Calculated properties

crystal, space group, system, method, remark, result, experiment
Ga₃Al₃PN₅, "P1, No. 1", -, PBEsol, -, average distance from Al to its 3 nearest neighbors 1.925 Å, -
rock-salt YN, Fm-3m, -, r2SCAN, -, formation energy from the elements -2.03 eV atom⁻¹, "formation enthalpy = -71.5 kcal/mol, or -1.55 eV/atom (fcc, 298 K)"
In4AlSb5, Cm, "(010) surface, 6.9 Å film", PBEsol, -, surface formation energy 0.49 J m⁻², -
Ru₂SrAs₂, "I4/mmm, No. 139", -, PBEsol, -, average volume per atom 19.0 Å³ per atom, -
Na₆SbBi(112̄0) slab, "P6̄m2, No. 187", 13.4 Å thin film, PBEsol, -, E_vac − E_VBM 3.54 eV, -
α-germanium monoselenide, "Pnma, No. 62", "free-standing 2D crystal, 1 monolayer", LDA, -, E_vac − E_VBM 4.79 eV, "GeSe (orthorhombic layered, Pnma): ionisation energy = 5.48 eV (XPS)"
In₃P₂As, "P3m1, No. 156", "substitutional Cd impurity at the In site (next to 3 As and 1 P), 1-in-12 replacement", PBE, doubtful, total spin moment per cell 0.216 Bohr magnetons; largest single-site spin moment (m_max) 0.020 Bohr magnetons, -
SnSi2Ge3, Cm, "P substituting for Ge (site 6 of 6), 1 in 18", r2SCAN, -, "lattice constant a 13.31 Å; lattice parameter b 4.055 Å; c lattice constant 11.46 Å; ⟨d_NN⟩ (dopant site, 4-fold coordination) 2.384 Å; per-atom volume change ΔV/V_0 -0.837 %", -